Computed values

At the MS2 level, CsBa2SnS4Cl [P21/c] shows a formation enthalpy of -1.7 eV per atom. At the r2SCAN+rVV10 level, tephroite (Mn2SiO4) shows a formation enthalpy of -2.5 eV per atom. When Mn2SiO4 (Pnma) is measured, the formation enthalpy is -1730.5 kJ/mol (298 K). At the B3LYP level, Ba3Bi2TeO9 [P-3c1, #165] shows a formation enthalpy of -2.0 eV per atom. At the optB88-vdW level, CuF (copper fluoride) [F-43m, #216] shows a formation enthalpy of -0.9 eV per atom. According to MS2, A15 Nb3Au has a formation enthalpy of -0.1 eV per atom. According to optB88-vdW, antifluorite K2O has a formation enthalpy of -1.3 eV per atom. In experiments on K2O (Fm-3m), the formation enthalpy is -363.3 kJ/mol (298 K, Kubaschewski thermochemical tables). According to BLYP, Na2SrGeS4 [R3c, #161] has a formation enthalpy of -1.3 eV per atom. According to r2SCAN, Pd3P2S8 [P-3m1] has a formation enthalpy of -0.4 eV per atom. At the PET-OMATPES (a learned potential that was trained on r2SCAN), at its own relaxed structure and not DFT's level, alpha-Bi2O3 [P21/c, #14] shows a formation enthalpy of -1.3 eV per atom. As measured, it has a formation enthalpy of -574 kJ/mol, or -1.19 eV/atom (monoclinic, 298 K). At the BEEF-vdW level, rhombohedral TiF3 shows a formation enthalpy of -3.5 eV per atom. Measurements on it find a formation enthalpy of -1435.5 kJ/mol (298.15 K). At the RPBE level, Mn5Si3-type Zr5Si3 [P63/mcm, #193] shows a formation enthalpy of -0.8 eV per atom. Experiment gives it a formation enthalpy of -576 kJ/mol (298 K). According to rev-vdW-DF2, rutile CoF2 has a formation enthalpy of -1.8 eV per atom. Experiment gives it a formation enthalpy of -666 kJ/mol (tetragonal). At the PBE+U level, CoSb2O6 [P42/mnm] shows a formation enthalpy of -1.6 eV per atom. According to revPBE+D3, Cd2SnO4 (cadmium tin oxide) [Pbam, #55] has a formation enthalpy of -1.3 eV per atom. According to rVV10, 2H-SnS2 has a formation enthalpy of -0.4 eV per atom. In the lab, it shows a formation enthalpy of -153.6 kJ/mol (hexagonal, 298.15 K). According to RPBE, YbAgGe (ytterbium silver germanide) [P-62m, #189] has a formation enthalpy of -0.5 eV per atom. According to revPBE+D3, Na2CdGe2Se6 [Cc, #9] has a formation enthalpy of -0.6 eV per atom. According to RPA, Mn5Si3-type Ti5Si3 (based on the r2SCAN crystal structure) (remark: from hcp Ti) has a formation enthalpy of -0.7 eV per atom. Experiment gives Ti5Si3 (P63/mcm) a formation enthalpy of -138.4 kcal/mol (298 K). According to PET-OMat (a learned potential that was trained on PBE), at its own relaxed structure and not DFT's, Ru3Sn7 [Im-3m] has a formation enthalpy of -0.2 eV per atom. According to vdW-DF-cx, LaCuOS [P4/nmm, #129] has a formation enthalpy of -2.2 eV per atom. According to r2SCAN+rVV10, Na2ZnGe2S6 [Cc, #9] has a formation enthalpy of -0.8 eV per atom. According to BLYP, RbCoF3 (rubidium cobalt fluoride) [Pm-3m, #221] has a formation enthalpy of -2.3 eV per atom. At the LAK level, γ′-Fe4N [Pm-3m] shows a formation enthalpy of 0.0 eV per atom. In experiments on it, the formation enthalpy is -11.1 kJ/mol, or -0.023 eV/atom (roaldite, 298.15 K). At the r2SCAN level, α-CuGaO2 shows a formation enthalpy of -1.5 eV per atom.